Task: estimate the r²SCAN result for Sc6GaP2Se3 in C2/m.
Answer: incompressibility 87 GPa

Task: estimate the r²SCAN result for SmAu2Si2 in I4/mmm.
Answer: incompressibility 126 GPa

Task: estimate the r²SCAN result for Y3ScO in Pm-3m.
Answer: incompressibility 66 GPa

Task: estimate the r²SCAN result for La2Ru2In in C2/c.
Answer: incompressibility 74 GPa

Q: What does r2SCAN+U give for GdTiO3 in Pnma?
A: The incompressibility is 188 GPa.

Task: estimate the r2SCAN+U result for Ca2FeVO6 in P21/c.
Answer: incompressibility 183 GPa

Q: What does r²SCAN give for CaLu2S4 in Pnma?
A: The incompressibility is 71 GPa.

Task: estimate the r²SCAN result for Sr3CaCu4O8 in Pmmm.
Answer: incompressibility 127 GPa

Q: What does r²SCAN give for YbH2 in Pnma?
A: The incompressibility is 60 GPa.
Experiment gives YbH2 (Pnma) a bulk modulus of 40.2 GPa (powder, compression in methanol-ethanol).

Q: What does r²SCAN give for YRh4Sn6 in I-42m?
A: The incompressibility is 121 GPa.

Task: estimate the r2SCAN+U result for InAlCrF6 in C2.
Answer: incompressibility 35 GPa

Task: estimate the r2SCAN+rVV10 result for Y8Ge3BiTe4 in R-3m.
Answer: incompressibility 66 GPa